1. Sr$_2$Co$_2$O$_5$ [P4/mmm, no. 123]: rVV10 (remark: doubtful: it includes the strain energy of another functional's geometry) formation energy per atom -2.05 eV/atom
2. BiInTa2Se8 [P2]: rSCAN (remark: doubtful: the gap is so narrow that the bands may be crossed or inverted) calculated E$_g$^dir 0.085 eV
3. CdZn$_2$S$_3$ [P3m1, no. 156], -2.4% equibiaxial strain in (0001): DFT-LDA calculated E$_g$^dir 1.337 eV
4. CoAuCu [P3m1, no. 156], P = 10 GPa: DFT (PBEsol) density of states within about 0.2 eV of the Fermi energy 0.916 states/eV per atom, highest spin magnetic moment among all atomic sites 1.636 Bohr magnetons
5. potassium hexabromoselenate(IV) [Fm$\bar{3}$m, no. 225], under uniaxial strain of -1% in the [110] direction: MACE-MPA-0+D3(BJ) (machine-learned potential) average volume per atom 32.1 A^3/atom [observed: unstrained K2SeBr6 (Fm-3m): volume 30.91 Å³/atom (diffraction)]
6. zinc tin diarsenide [R3m, no. 160]: PBEsol+D3(BJ) average volume per atom 24.1 A^3/atom [observed: ZnSnAs2 (I-42d): volume 25.04 Å³/atom (diffraction)]
7. PbH$_2$GeO$_4$ [I$\bar{4}$2d, no. 122]: DFT (r2SCAN) m$_h$* (harmonic average over directions) 1.922 mₑ
8. copper dichloride [R$\bar{3}$m, no. 166]: PBE+D4 formation energy per atom -0.52 eV/atom [observed: CuCl2 (C2/m): formation enthalpy -220.1 kJ/mol (298 K)]
9. corderoite (Hg$_3$S$_2$Cl$_2$) [I2$_1$3, no. 199], P = 4 GPa: PBE+D3(BJ) (remark: without LO-TO splitting) highest phonon wavenumber at q = 0 (without LO–TO splitting) 296 cm-1
10. Al5P2As2Sb [R3m]: LAK m$_h$* (harmonic average over directions) 0.296 mₑ
11. ordered CsSn$_{0.5}$Ge$_{0.5}$Br$_{1.5}$Cl$_{1.5}$ [Pmmm, no. 47], +3% biaxial strain in (001), no Poisson relaxation: PET-OMAD-S+D3(BJ) (machine-learned potential) E$_{strain}$ 11.40 meV/atom, average in-plane normal stress (+ tensile, − compressive) 1.762 GPa
12. ordered K$_{0.5}$Li$_{0.5}$CuBr$_3$ [I$\bar{4}$m2, no. 119], P = 1.5 GPa: DFT (PBEsol) average volume per atom 24.4 A^3/atom
13. CdSb [P63/mmc]: DFT (PBE) formation energy per atom 0.12 eV/atom [observed: CdSb (Pbca): formation enthalpy -0.0783 eV/atom (298 K)]
14. HfSn3Te8 [R-3m]: MACE-MPA-0 (machine-learned potential) formation energy per atom -0.32 eV/atom
15. ZrSeTe, sheet, in the MoSeTe lattice: DFT (PBE) density of states within about 0.2 eV of the Fermi energy 1.032 states/eV per atom
16. ordered Al$_{0.5}$In$_{0.5}$N [Cm, no. 8]: MACE-MPA-0 (machine-learned potential) formation energy per atom -0.65 eV/atom
17. CdZn$_2$SSe$_2$ [P3m1, no. 156], P = 1.5 GPa: GW (G0W0@PBE) calculated E$_g$^dir 2.038 eV
18. ordered Ge$_{0.5}$Sn$_{0.5}$S [Pma2, no. 28]: HSE06@PBE calculated E$_g$^dir 1.162 eV
19. molybdenum(VI) sulfide, sheet, both in-plane lattice constants changed by +0.5%: hybrid DFT (HSE06) calculated E$_g$ 1.05 eV
20. Pb$_2$ZrSiO$_6$ [Amm2, no. 38]: MACE-MPA-0 (machine-learned potential) incompressibility 81 GPa
21. TiSi$_2$O$_6$ [C222, no. 21]: PW91 calculated E$_g$ 4.25 eV
22. Pt$_3$NiSi$_4$ [Cmc2$_1$, no. 36], -3% equibiaxial strain in (001): SevenNet-0 (machine-learned potential) E$_{strain}$ 12.66 meV/atom, average in-plane normal stress (+ tensile, − compressive) -4.712 GPa
23. bismuth sulphide [R$\bar{3}$m, no. 166], +1.5% biaxial strain in (0001), no Poisson relaxation: r2SCAN+D3(BJ) E$_{strain}$ 4.140 meV/atom, average in-plane normal stress (+ tensile, − compressive) 1.730 GPa
24. ordered InSb$_{0.75}$P$_{0.25}$ [P$\bar{4}$3m, no. 215]: DFT (PBE) incompressibility 41 GPa